rock-salt AlAs was studied in r2SCAN, where its atomic volume equals 18.2 Å³/atom. Experimentally, AlAs (F-43m) has a volume of 22.67 Å³/atom (diffraction).
tin germanide (Sn3Ge) (space group P-4m2) was studied in MACE-MPA-0 (machine-learned potential), where its atomic volume equals 32.3 Å³/atom.
ZnCdC2O6 (space group R-3) was studied in PET-MAD-S 1.6 (machine-learned potential), where its atomic volume equals 10.3 Å³/atom.
wurtzite ZnS (space group P63mc) was studied in PET-OMAD-S+D3(BJ) (machine-learned potential), where its atomic volume equals 18.7 Å³/atom. In experiments on ZnS (P63mc), the volume is 19.81 Å³/atom (diffraction).
Within LDA, RbAlHf2S5O (space group Amm2) is found to have an atomic volume of 21.6 Å³/atom.
Within PET-OMat-S (machine-learned potential), yttrium aluminum gallium nitride (Y2Al3GaN6) (space group P1) is found to have an atomic volume of 12.8 Å³/atom.
zirconium titanium carbide (ZrTiC2) (space group Pmmn) was studied in PBEsol, where its atomic volume equals 11.4 Å³/atom.
Within LDA, CdI2-type HfS2 is found to have an atomic volume of 20.6 Å³/atom.
Within PBEsol, CaZrCo4Si4 (space group C2/m) is found to have an atomic volume of 13.7 Å³/atom.
Lu2PtCoSb2 (space group R3m) was studied in PBEsol, where its atomic volume equals 20.9 Å³/atom.
tantalum niobium tungsten oxide (TaNb2WO8) (space group P-1) was studied in MACE-MPA-0 (machine-learned potential) (remark: doubtful: it relaxed to a cell whose proportions differ from the given one's by over 8%), where its atomic volume equals 12.5 Å³/atom.
Within MACE-MPA-0 (machine-learned potential), tetragonal TlInSe2 is found to have an atomic volume of 30.2 Å³/atom. As measured, it has a volume of 27.90 Å³/atom (diffraction).